{"compound": "orthorhombic FeHoO3", "experiment": "ordered moment = 7.5 μB (for Ho, 1.25 K, neutron powder diffraction), saturation magnetisation = 0.009098 T (weak ferromagnetism of canted antiferromagnet)", "method": "DFT-HSE06", "remark": "4f moments left out", "highest magnetic moment on any atom [μ_B]": 3.98, "magnetisation μ_0M [T]": 0.00, "ferromagnetic stabilization energy relative to the lowest competing magnetic order [meV per magnetic atom]": -188}
{"compound": "CoCN2", "space_group": "P6_3/mmc, no. 194", "method": "DFT-r2SCAN", "highest magnetic moment on any atom [μ_B]": 2.47, "magnetisation μ_0M [T]": 0.00, "ferromagnetic stabilization energy relative to the lowest competing magnetic order [meV per magnetic atom]": -98}